Simulation summary

Co2CeB2C (I4/mmm, tetragonal) by MACE-MPA-0 (machine-learned potential) -> V/N 10.8 Å3/atom
hashemite (BaCrO$_4$) by r2SCAN -> V/N 15.4 Å3/atom [measured: volume = 15.38 Å³/atom (diffraction)]
Ga$_3$SiCN$_3$ (#6) by MS-B86bl -> V/N 11.2 Å3/atom
Y$_2$PdAuAl$_4$ (#38) by PET-MAD-S 1.6 (machine-learned potential) -> V/N 19.1 Å3/atom
PbHgS$_2$ (#156) by PET-MAD-S 1.6 (machine-learned potential) -> V/N 26.9 Å3/atom
YZr$_3$Cu$_2$ (#99) by PET-OMat-S (machine-learned potential) -> V/N 20.5 Å3/atom
Mn$_4$CuS$_8$ (#216) by PBEsol (remark: not the ground state) -> V/N 14.8 Å3/atom
ordered Cd$_{0.8}$Zn$_{0.2}$O (#160) by r2SCAN -> V/N 15.3 Å3/atom